Simulation summary

| formula | space group | system | theory | remark | result | expt. |
|---|---|---|---|---|---|---|
| C4H7BrINTe2 | Cc | at 9 GPa | HSE06 | - | computed smallest direct gap 2.156 eV; hole effective mass (harmonic mean over directions) 1.427 m₀ | - |
| C5FeO5 | C2/c | ε_biax = +1% in the (001) plane | HISS | - | computed smallest direct gap 5.474 eV | - |
| C5H5FIN | P2_1/m | - | rVV10 | - | computed smallest direct gap 1.906 eV | - |
| SrTa4O11 | P6_322 | [1-100] axis strained uniaxially by +2% | HSE06 | - | computed smallest direct gap 5.221 eV | - |
| IrSeF | P3m1 | - | r²SCAN+D3(BJ) | - | computed smallest direct gap 2.086 eV | - |
| Au4Al4TeSe7 | Pm | - | HSE06 | - | computed smallest direct gap 2.575 eV | - |
| Pb3ZnTaNbO9 | P3m1 | - | r2SCAN | - | computed smallest direct gap 3.451 eV | - |
| C11H15CuCl2N2O2 | P1 | under 2 GPa pressure | mTASK | - | computed smallest direct gap 0.921 eV | - |
| C16H6Cl2N4 | P21/c | at 1.5 GPa | HSE06+D3(BJ) | - | computed smallest direct gap 2.284 eV; hole effective mass (harmonic mean over directions) 2.714 m₀ | - |
| Mg4SSe3 | Pmm2 | - | GW (G₀W₀@PBE) | - | computed smallest direct gap 4.194 eV | - |
| Cs2NaYbI6 | Fm-3m | - | DSH | 4f levels left out | computed smallest direct gap 5.614 eV | - |
| PbZn5S5Se | P3m1 | - | RS-DDH | - | computed smallest direct gap 2.190 eV | - |
| C20H14N2S6 | P2_1/c | under 3 GPa pressure | DD-RSH-CAM | - | computed smallest direct gap 1.919 eV | - |
| C2N4O4S3 | C2/c | at 4.5 GPa | rVV10 | - | computed smallest direct gap 1.336 eV | - |
| Sr12Si3GeO4 | Pm | [001] axis strained uniaxially by -3% | CAM-B3LYP | - | computed smallest direct gap 3.038 eV | - |
| C18H8N4O2 | P2_1/c | under 4 GPa pressure | TASK | - | computed smallest direct gap 1.276 eV | - |
| Sb2Se2Te | R-3m | [11-20] axis strained uniaxially by -2% | r²SCAN+D3(BJ) | - | computed smallest direct gap 0.548 eV | - |
| LaF3 | Pmmn | - | LDA | - | computed smallest direct gap 5.955 eV | LaF3 (P-3c1): band gap 9.7 eV |
| CrAl | Fd-3m | +3% biaxial strain in the (110) plane | HISS | - | computed smallest direct gap 1.882 eV; highest spin moment of any atom 3.374 μB | - |
| C16H10ZnN4O2 | P-1 | - | N12 | - | computed smallest direct gap 2.577 eV | - |
| Ba3ZnN2O | P4/mmm | - | HSE06 | - | computed smallest direct gap 1.334 eV | - |
| AgBiSiSe4 | I-4 | fixed AgInSiSe4 cell | PBE0 | - | computed smallest direct gap 2.553 eV | - |
| Cs2InBiBr6 | Fm-3m | ε_biax = -1% in the (001) plane | TPSS | - | computed smallest direct gap 0.820 eV | - |
| AuCoO2 | P6_3/mmc | - | HSE06 | - | computed smallest direct gap 2.394 eV | - |
| C6H6Te6 | P2_1/c | - | PBEsol+D3 | - | computed smallest direct gap 1.837 eV | - |
| Sr2SnO4 | P2_1/c | - | HSE06 | - | computed smallest direct gap 4.106 eV | Sr2SnO4 (Cmce): optical gap 4.6 eV (roughly, at an unstated temperature, by optical absorption) |
| BiAs3Se6 | P2_1/m | ε_biax = +0.75% in the (001) plane | r2SCAN | - | computed smallest direct gap 0.878 eV | - |
| BaCa2GaO4F | I4/mcm | fixed BaSr2GaO4F cell | HSE06 | - | computed smallest direct gap 5.305 eV | - |
| Cd4MgO5 | I4/m | - | HSE06 | - | computed smallest direct gap 2.546 eV | - |
| tetragonal perovskite KNbO3 | - | - | TPSS | - | computed smallest direct gap 2.672 eV | - |
| Zr2TiSn2Se10 | P3m1 | [1-100] axis strained uniaxially by -1.6% | HSE06+D3 | - | computed smallest direct gap 0.928 eV; strain energy E_s 1.986 meV atom⁻¹; stress along the uniaxial loading direction (positive for tension) -1.789 GPa | - |
| Ti2N2O | P-3m1 | - | HSE06 | - | computed smallest direct gap 1.938 eV; hole effective mass (harmonic mean over directions) 0.315 m₀ | - |